Formula	Space group	Theory	Remark	Formation energy per atom [eV per atom]	measured
Si3Ta2Zr3	P63/mcm	DFT-PBE	-	-0.78	-
AgCoCu2	Cmmm	MACE-MPA-0 (machine-learned potential)	-	0.26	-
Al2N7Sc5	R-3m	WC	-	-2.07	-
TaNbRu2	P4/mmm	MACE-MPA-0 (machine-learned potential)	-	-0.28	-
Ag3IrO5V	P1	PBE+U	-	-1.11	-
Al2SSe	P63mc	r2SCAN+D3(BJ)	doubtful: it includes the strain energy of another functional's geometry	-0.93	-
trichromium silicide	Fm-3m	DFT (LDA)	doubtful: it includes the strain energy of another functional's geometry	-0.17	Cr3Si (Pm-3n): formation enthalpy = -30 kcal/mol, or -0.325 eV/atom (298 K)
F10Lu2MnSr	I4/mmm	PBE+U	-	-4.08	-
F6MnNa2Zn	P4/mmm	PBE+U	-	-2.80	-
Ge2IrPd	Pmc21	DFT (LDA)	doubtful: it includes the strain energy of another functional's geometry	-0.44	-
cubic perovskite cesium lead iodide	-	SevenNet-0+D3(BJ) (machine-learned potential)	-	-1.27	CsPbI3 (Pnma): formation enthalpy = -538.9 kJ/mol, or -1.117 eV/atom (solution calorimetry in DMSO)
Ge2C3	R3m	rev-vdW-DF2	-	0.79	-
Ge2Si3Sn5	R3m	r2SCAN+rVV10	doubtful: it includes the strain energy of another functional's geometry	0.13	-
AlGaNi2	Fm-3m	DFT-PBEsol	-	-0.55	-
scandium tantalate	Pnc2	DFT (LDA)	doubtful: it includes the strain energy of another functional's geometry	-3.57	-
BiK2NbO6	Fm-3m	DFT-PBE	-	-1.67	-
Zr3Ti2Si3	P63/mcm	DFT-PBE	-	-0.86	-
LuO6STi	P312	DFT-PBEsol	-	-2.42	-
RhCuAl	Pmmm	DFT-PBE	doubtful: it includes the strain energy of another functional's geometry	0.14	-
cadmium silicon arsenide	Aem2	SCAN	doubtful: it includes the strain energy of another functional's geometry	-0.12	CdSiAs2 (I-42d): formation enthalpy = -74.5 kJ/mol
NiO6Sr2Te	I4/m	PBE+U	-	-2.32	-
GeSiSn2	Pmm2	PET-MAD-S 1.6 (machine-learned potential)	-	0.12	-
PbSeSnTe	Pm	DFT (LDA)	doubtful: it includes the strain energy of another functional's geometry	-0.35	-
Cu2InGaO4	P-3m1	DFT (LDA)	doubtful: it includes the strain energy of another functional's geometry	-1.42	-
CN3Ru2Ta2	P3m1	MACE-MPA-0 (machine-learned potential)	-	-0.21	-
CoIr7Ti4	C2/m	RPBE	doubtful: it includes the strain energy of another functional's geometry	-0.38	-
diplatinum silicide	Pnma	DFT-PBEsol	-	-0.66	Pt2Si (I4/mmm): formation enthalpy = -213.4 kJ/mol
niobium carbide	P63mc	PET-OMat-S (machine-learned potential)	-	-0.03	NbC (fcc, Fm-3m): formation enthalpy = -139.8 kJ/mol (298 K)
BaHfO2S	P4mm	revPBE	doubtful: it includes the strain energy of another functional's geometry	-2.81	-
C2CrN2Nb3	P-6m2	MACE-MPA-0 (machine-learned potential)	not the ground state	-0.53	-
Ag2AuSn	F-43m	DFT (LDA)	-	-0.05	-
Sc2O2Te	I4/mmm	RPBE	-	-2.59	-